First-principles data

KZn2BO3Br2 in #155 by SevenNet-0 (machine-learned potential) => shear modulus (Hill average) 11.39 GPa, Young's modulus (Hill average) 29.93 GPa, elastic constant C11 74.09 GPa, elastic constant C12 32.06 GPa, elastic constant C13 14.47 GPa, elastic constant C33 22.48 GPa
BaYAgS3 in #63 by LDA => lowest optical phonon at the zone centre (negative if imaginary) 57.97 cm⁻¹
Nb2AuC in #194 by PET-OMat-S (machine-learned potential) => lowest optical phonon at the zone centre (negative if imaginary) 52.59 cm⁻¹
In2Sc3P5 in #12 by r2SCAN => formation energy -0.97 eV per atom
Ta10NiIr in P-1 by N12 => formation energy -0.14 eV per atom
Sc4In2AsTe in #65 by PBEsol => density of states within about 0.2 eV of the Fermi level 0.690 states/eV per atom, shear modulus (Hill average) 16.81 GPa, Young's modulus (Hill average) 46.53 GPa, Poisson's ratio (Hill average) 0.384, longitudinal speed of sound in a polycrystal 4.044 km/s, transverse speed of sound in a polycrystal 1.758 km/s
vacancy-ordered double perovskite Rb2SnCl6, +1% uniaxial deformation along [001] by GW (G0W0 from HSE06) => calculated band gap 5.64 eV; vs experiment: unstrained Rb2SnCl6 (Fm-3m): optical gap 4.42 eV (powder, diffuse reflectance)
RhNi2Ag3 in #123, at the lattice parameters of RhNi2Zn3 by r2SCAN => density of states within about 0.2 eV of the Fermi level 1.011 states/eV per atom, spin polarisation near the Fermi level -68.38 %, largest spin moment on one atom 0.693 μB
ZnInAlSe4 in #82 by r2SCAN => hole mass (harmonic mean over directions) 0.396 m_e, highest zone-centre vibration of the computed cell 362.9 cm⁻¹
TiNbWAl in #99, under an applied pressure of 5 GPa by r2SCAN => lattice constant a 3.249 Å, lattice constant c 6.065 Å, density 9.119 g/cm³, mean distance to the nearest neighbour 2.733 Å, shortest distance from Al to its first shell of neighbours 2.761 Å, longest distance from Al to its first shell of neighbours 3.249 Å
NaAlTe2 in #122 by PET-MAD-S 1.6 (machine-learned potential) => elastic constant C44 13.25 GPa, Poisson's ratio (Hill average) 0.350, longitudinal speed of sound in a polycrystal 3.027 km/s, transverse speed of sound in a polycrystal 1.456 km/s, elastic Debye temperature 150.8 K
AgIn3As2Se2 in #115 by rMS-RPBEl => volume 29.0 Å³ per atom
VPt in #123, under biaxial strain of +4.5% in the (100) plane, other dimensions fixed by r2SCAN => density of states within about 0.2 eV of the Fermi level 0.748 states/eV per atom, mean Fermi velocity 4.315 10⁵ m/s, energy relative to the unstrained cell 102.8 meV/atom, mean in-plane stress, positive in tension 23.27 GPa
SnZr3STe7 in P3m1 by r²SCAN+rVV10 => calculated band gap 0.00 eV
W3SSe5 in #156 by r²SCAN+rVV10 => calculated band gap 0.00 eV
In2SnI4 in #12 by PBEsol => formation energy -0.59 eV per atom